DFT results

Crystal & Symmetry & System & Functional & Remark & Result & observed \\
\hline
Ta$_3$MnS$_6$ & P6$_3$/mcm, #193 & - & r2SCAN+rVV10 & - & density of states within about 0.4 eV of the Fermi level 0.347 states/eV per atom & - \\
GaTe & - & 2D sheet & HSE06 & - & computed smallest direct gap 2.174 eV & - \\
TaNbC2 & R-3m & - & PBE & - & density of states within about 0.2 eV of the Fermi level 0.345 states/eV per atom; mean Fermi velocity 7.344 10⁵ m/s; Drude plasma energy (mean over directions) 7.112 eV; Drude plasma energy (in the basal plane) 7.329 eV; Drude plasma energy (along c) 6.658 eV; resistivity times mean free path, ρλ (mean over directions) 7.945 10⁻¹⁶ Ω m² & - \\
Ir$_{11}$Ni & P$\bar{6}$m2, #187 & - & PBEsol & - & formation energy 0.08 eV/atom & - \\
Pt2S3Se & P3m1 & - & PBE+D3(BJ) & - & density 8.180 g/cm³; mean distance to the nearest neighbour 2.416 Å; lattice constant a 3.595 Å; lattice constant c 10.25 Å; mean distance from the Pt site to its 6 nearest neighbours 2.422 Å & - \\
PtPdSi$_2$ & Pmn2$_1$, #31 & -2% (001) biaxial strain & SevenNet-0 (machine-learned potential) & - & volume 15.0 Å³/atom & - \\
NbCl$_5$ & I4/m, #87 & - & r2SCAN & - & electron effective mass 1.35 m_e & - \\
Ti$_3$O$_5$ & C2/m, #12 & +0.5% (100) biaxial strain & r2SCAN & - & volume 10.9 Å³/atom & unstrained Ti3O5 (C2/m): volume = 10.93 Å³/atom (diffraction) \\
Ge$_2$O$_3$H$_2$ & R$\bar{3}$, #148 & - & rev-vdW-DF2 & - & hole mass (harmonic mean over directions) 2.672 m_e & - \\
Cr3Te4 & C2/m & spins alternating (010) planes & PBEsol & - & density 7.151 g/cm³; mean distance to the nearest neighbour 2.671 Å & - \\
ZrNiSi$_4$ & Amm2, #38 & pressurized to 4 GPa & PET-MAD-S 1.6 (machine-learned potential) & - & volume 13.9 Å³/atom & - \\
GePbCSn & P3m1, #156 & - & r2SCAN & doubtful: it includes the strain energy of another functional's geometry & formation energy 0.78 eV/atom & - \\
ZrTiNbN$_3$ & I4mm, #107 & +1% (001) biaxial strain & PBE & - & volume 11.1 Å³/atom & - \\
ZnSiN2 & P-6m2 & - & PBE+D3(BJ) & - & formation energy 0.39 eV/atom & - \\
Cs$_2$Cd$_3$N$_2$S & P6/mmm, #191 & - & mBJ & - & computed smallest direct gap 0.978 eV & - \\
α-MgSO$_4$ & - & ε$_{biax}$ = -1.5% in the (001) plane, all other strains zero & r2SCAN & - & hole mass (harmonic mean over directions) 1.999 m_e; energy relative to the unstrained cell 4.629 meV/atom; mean in-plane stress, positive in tension -3.983 GPa & - \\